DFT results

With rSCAN, we obtain for BAlAsSb (space group P3m1) a density of states N(E) averaged over approximately E_F ± 0.2 eV of 0.181 states/eV per atom and a mean Fermi speed of 4.571 10⁵ m/s.
With GGA-PBE, we obtain for TaFePtNi (space group P4mm) a density of states N(E) averaged over approximately E_F ± 0.2 eV of 0.950 states/eV per atom, a mean Fermi speed of 3.166 10⁵ m/s, a spin polarization near E_F of -48.10 % and a maximum spin magnetic moment on a single atom of 2.943 μB.
Calculations on Nb2TaN3 (space group P-6m2, No. 187) (+1% [11-20] uniaxial strain) with GGA-PBEsol yield a density of states N(E) averaged over approximately E_F ± 0.2 eV of 0.092 states/eV per atom, a strain-induced change in total energy of 1.619 meV per atom and a tension-positive uniaxial stress of 5.099 GPa.
Calculations on CuBa2S3 (space group P-6, No. 174) (in the unit cell of Ba2CuSe3) with GGA-PBE yield a density of states N(E) averaged over approximately E_F ± 0.2 eV of 0.716 states/eV per atom, a spin polarization near E_F of -54.68 % and a maximum spin magnetic moment on a single atom of 0.345 μB.
With GGA-PBEsol, we obtain for SnHf2Se6 (space group Immm, No. 71) a density of states N(E) averaged over approximately E_F ± 0.2 eV of 0.426 states/eV per atom.
Calculations on Zr2TaNbN4 (space group Pmm2) with r2SCAN+rVV10 yield a density of states N(E) averaged over approximately E_F ± 0.2 eV of 0.308 states/eV per atom.
With SCAN, we obtain for TiSnC2 (space group R-3m, No. 166) a density of states N(E) averaged over approximately E_F ± 0.2 eV of 0.169 states/eV per atom and a mean Fermi speed of 5.046 10⁵ m/s.
Calculations on Au with PBE+SOC yield a density of states N(E) averaged over approximately E_F ± 0.2 eV of 0.302 states/eV per atom and a mean Fermi speed of 12.70 10⁵ m/s.
Calculations on PdLi2Sb (space group F-43m, No. 216) with GGA-PBEsol yield a density of states N(E) averaged over approximately E_F ± 0.2 eV of 0.306 states/eV per atom and a mean Fermi speed of 8.172 10⁵ m/s.
With WC, we obtain for NiPdPtCo (space group Cmmm, No. 65) (uniaxial ε_[001] = +1.5%, ε_⊥ = 0) a density of states N(E) averaged over approximately E_F ± 0.2 eV of 1.256 states/eV per atom, a spin polarization near E_F of -64.04 % and a maximum spin magnetic moment on a single atom of 1.938 μB.
Calculations on fcc Ir (space group Fm-3m) with LDA yield a density of states N(E) averaged over approximately E_F ± 0.2 eV of 0.870 states/eV per atom, a mean Fermi speed of 8.262 10⁵ m/s, a polycrystalline shear modulus in the Voigt-Reuss-Hill approximation of 239.8 GPa, a VRH-averaged elastic modulus E of 599.8 GPa, an elastic modulus C11 of 636.3 GPa and an elastic modulus C12 of 282.9 GPa. In the lab, Ir (Fm-3m) shows a shear modulus of 220.6 GPa, a Young's modulus of 528 GPa (fcc), a C11 of 599.47 GPa (single crystal, 298 K) and a C12 of 242 GPa (single crystal, 300 K).
With LDA (VWN), we obtain for TaTiSiGe (space group Pmmm, No. 47) (-1% equibiaxial strain in (010)) a density of states N(E) averaged over approximately E_F ± 0.2 eV of 0.474 states/eV per atom.
With GGA-PBE, we obtain for InS (space group Pnma, No. 62) a density of states N(E) averaged over approximately E_F ± 0.2 eV of 0.230 states/eV per atom and a ΔE (vs. Pnnm phase) of 107.8 meV per atom.
With GGA-PBE, we obtain for Sc4Te2Se (space group R-3m, No. 166) (-3% equibiaxial strain in (0001)) a density of states N(E) averaged over approximately E_F ± 0.2 eV of 0.916 states/eV per atom.
Calculations on WTi3C4 (space group Pm-3m, No. 221) (in the unit cell of V3WC4) with GGA-PBEsol yield a density of states N(E) averaged over approximately E_F ± 0.2 eV of 0.301 states/eV per atom.
With WC, we obtain for TaTiO4 (space group Cmmm, No. 65) (in the unit cell of TiVO4) a density of states N(E) averaged over approximately E_F ± 0.2 eV of 0.520 states/eV per atom.
With rSCAN, we obtain for ZrTi (space group Pm-3m) (at 15 GPa) a density of states N(E) averaged over approximately E_F ± 0.2 eV of 1.621 states/eV per atom and a mean Fermi speed of 3.810 10⁵ m/s.
With GGA-PBE, we obtain for fcc Ti a density of states N(E) averaged over approximately E_F ± 0.2 eV of 1.725 states/eV per atom, a mean Fermi speed of 3.375 10⁵ m/s, a polycrystalline shear modulus in the Voigt-Reuss-Hill approximation of 37.83 GPa, a VRH-averaged elastic modulus E of 101.5 GPa, an elastic modulus C11 of 133.6 GPa and an elastic modulus C12 of 94.20 GPa. In experiments on Ti (P63/mmc), the Young's modulus is 116 GPa (ultrasonic pulse-echo). In experiments on Ti (hexagonal, P63/mmc), the shear modulus is 44 GPa.
Calculations on SnMgO2 (space group P3m1, No. 156) (in the unit cell of MgZnO2) with r²SCAN yield a density of states N(E) averaged over approximately E_F ± 0.2 eV of 0.132 states/eV per atom.
With GGA-PBE, we obtain for LiTi3Se6 (space group P-3m1) a density of states N(E) averaged over approximately E_F ± 0.2 eV of 0.419 states/eV per atom.
With r²SCAN, we obtain for MoHfN2 (space group P-6m2, No. 187) a density of states N(E) averaged over approximately E_F ± 0.2 eV of 0.584 states/eV per atom.
Calculations on WMo2Pt6 (space group C2/m) (-2.4% uniaxial strain along [001]) with LDA yield a density of states N(E) averaged over approximately E_F ± 0.2 eV of 0.559 states/eV per atom.
With PBEsol+D3(BJ), we obtain for Cu2AuAsSe3S (space group Cm, No. 8) a density of states N(E) averaged over approximately E_F ± 0.2 eV of 0.536 states/eV per atom.
Calculations on Al2Ti4CN (space group P-3m1, No. 164) with GGA-PBE yield a density of states N(E) averaged over approximately E_F ± 0.2 eV of 0.442 states/eV per atom.